First-principles data

Calculations on Ti2Sn (space group P63/mmc) (-1.2% biaxial strain in the (10-10) plane) with PET-OMat-S (machine-learned potential) yield a volume of 18.1 Å3/atom. In the lab, unstrained Ti2Sn (P63/mmc) shows a volume of 17.81 Å³/atom (diffraction).
With r²SCAN, we obtain for VCu3 (space group Fm-3m) a volume of 11.9 Å3/atom.
Calculations on orthorhombic AlNbRu₄Co₂ intermetallic (space group Pmm2) with r²SCAN yield a volume of 13.2 Å3/atom.
With PET-OMAD-S (machine-learned potential), we obtain for rhombohedral BeMg₃S₂Se₂ (space group R3m) (-1.5% (101̄0) biaxial strain) a volume of 21.7 Å3/atom.
With GGA-PBEsol, we obtain for triclinic NiAsO₂ (space group P1) (opposite spins on successive (110) layers) a volume of 12.5 Å3/atom.
With MACE-MPA-0 (machine-learned potential), we obtain for orthorhombic In₄GaB₂N₇ (space group Imm2) a volume of 11.8 Å3/atom.
Calculations on gamma-TiAl (space group P4/mmm) with DFT-LDA yield a volume of 15.2 Å3/atom.
Calculations on orthorhombic magnesium manganese oxide Mg₃MnO₄ (space group Pmmm) (+0.8% (010) biaxial strain) with GGA-PBEsol yield a volume of 9.8 Å3/atom.
With DFT-LDA, we obtain for rock-salt RbF (space group Fm3̄m) a volume of 20.3 Å3/atom. In the lab, it shows a volume of 22.43 Å³/atom (diffraction).
With r²SCAN, we obtain for orthorhombic palladium platinum nickel boride PdPtNi₄B₂ (space group Amm2) a volume of 10.3 Å3/atom.
Calculations on CFN (space group Imm2) (at 2 GPa) with r²SCAN+D3(BJ) yield a volume of 13.5 Å3/atom.
Calculations on α-WO₃ (space group P4/ncc) (uniaxial [100] strain of +2.4%) with r²SCAN-L yield a volume of 13.9 Å3/atom. In experiments on unstrained WO3 (P4/ncc), the volume is 13.74 Å³/atom (diffraction).
With MACE-MPA-0 (machine-learned potential), we obtain for In3Al2BP6 (space group P3m1) a volume of 22.2 Å3/atom.
Calculations on tetragonal WMn₂Al intermetallic (space group P4/mmm) with GGA-PBEsol yield a volume of 12.6 Å3/atom.
Calculations on tetragonal Au₂CuIn intermetallic (space group I4/mmm) with rSCAN yield a volume of 17.1 Å3/atom.
Calculations on monoclinic Ca₃Y₃As₂PS₃ (space group Cm) with GGA-PBEsol yield a volume of 23.1 Å3/atom.